Computed values

Within B3LYP, Ba3BeN2O [P4/mmm] is found to have a calculated bandgap energy of 1.91 eV. Within HSE, SnSbSe [Pmn21] is found to have a calculated bandgap energy of 0.00 eV. InAlPSb [Pmm2] ((001)-plane biaxial strain: -3%, cell clamped out of plane) was studied in GGA-PBEsol, where its calculated bandgap energy equals 0.27 eV. Within LDA+SOC, Ba2Cu3S5 [Cmmm] is found to have a calculated bandgap energy of 0.00 eV. ScInSe2 [Cm] was studied in HSE (remark: doubtful), where its calculated bandgap energy equals 0.73 eV. Fe2SnGe [Fm-3m] (on the lattice of Fe2AlGe) was studied in r²SCAN, where its calculated bandgap energy equals 0.00 eV. Within LDA (VWN), Zr3S2Se3Te [P3m1] is found to have a calculated bandgap energy of 0.00 eV. Within HSE06+D3(BJ), SnCl3Br [Pmn2_1] is found to have a calculated bandgap energy of 4.21 eV. Within r²SCAN, LiAg2La3O6 [C2/m] is found to have a calculated bandgap energy of 3.43 eV. In the lab, RuAl2 (Fddd) shows a band gap of 0.3 eV (polycrystal, 95% dense, Arrhenius fit of resistivity above 500 K). Within r²SCAN+SOC, RuAl2 [P4/mmm] is found to have a calculated bandgap energy of 0.00 eV. Within HSE, InAlPAs [Pmm2] (under biaxial strain of -1.2% in the (010) plane) is found to have a calculated bandgap energy of 1.74 eV. Within TASK, Mg2PbGeN4 [Pmn2_1] (same cell size and shape as Mg2SnGeN4) is found to have a calculated bandgap energy of 1.67 eV. Y2Ge2O7 [C2/m] was studied in LDA, where its calculated bandgap energy equals 4.24 eV. Within HSE, ZrNbSb [I4/mmm] (under biaxial strain of +2% in the (100) plane) is found to have a calculated bandgap energy of 0.00 eV. In the lab, SrIn2O4 (tunnel structure, Pnma) shows a band gap of 3.6 eV. SrIn2O4 [Cmcm] was studied in r²SCANh, where its calculated bandgap energy equals 2.90 eV. CaHg2Zn2S5 [R3m] was studied in mBJ, where its calculated bandgap energy equals 1.91 eV. Sr4CdHgAs4 [Cm] was studied in r²SCAN+D4+SOC, where its calculated bandgap energy equals 0.56 eV. Within HSE, Zn3Te2Se [Immm] is found to have a calculated bandgap energy of 0.00 eV. Within v2-sregTM, Sr6SnPbNF [F-43m] (remark: doubtful: the gap is so narrow that the bands may be crossed or inverted) is found to have a calculated bandgap energy of 0.04 eV. BaPdPt2O6 [Cmmm] (same cell size and shape as SrPdPt2O6) was studied in HSE (remark: doubtful), where its calculated bandgap energy equals 1.03 eV. Within DD-r²SCANH, Al5As2P3 [R3m] is found to have a calculated bandgap energy of 2.25 eV. In the lab, InGaZnO4 (R-3m) shows a band gap of 3.27 eV (powder, optical gap). InGaZnO4 [R3m] was studied in LAK, where its calculated bandgap energy equals 1.96 eV. Ba2Au3Ga [Pmm2] was studied in HSE, where its calculated bandgap energy equals 0.00 eV. Within HISS, Ga2NSb [Pmc2_1] is found to have a calculated bandgap energy of 0.00 eV. Within WC, CaLa2Ga [P4mm] is found to have a calculated bandgap energy of 0.00 eV. MgTl2SiSe4 [I-42m] was studied in LDA, where its calculated bandgap energy equals 0.26 eV. Within r²SCAN, ZrMo3CN3 [P3m1] (same cell size and shape as TiMo3CN3) is found to have a calculated bandgap energy of 0.00 eV. Pb2Ge7Si3 [P3m1] was studied in HSE, where its calculated bandgap energy equals 0.00 eV. SrAgIn [Imm2] was studied in vdW-DF-cx, where its calculated bandgap energy equals 0.00 eV. B19 TiPd [Pmma] (+1.12% shear strain between [001] and [100]) was studied in HSE, where its calculated bandgap energy equals 0.00 eV. Within r²SCAN, Mg2LaYSc2Pt4 [C222] is found to have a calculated bandgap energy of 0.00 eV. RbMoSeO6 [P312] (+1% uniaxial deformation along [11-20]) was studied in PBEsol+DMFT, where its calculated bandgap energy equals 0.00 eV.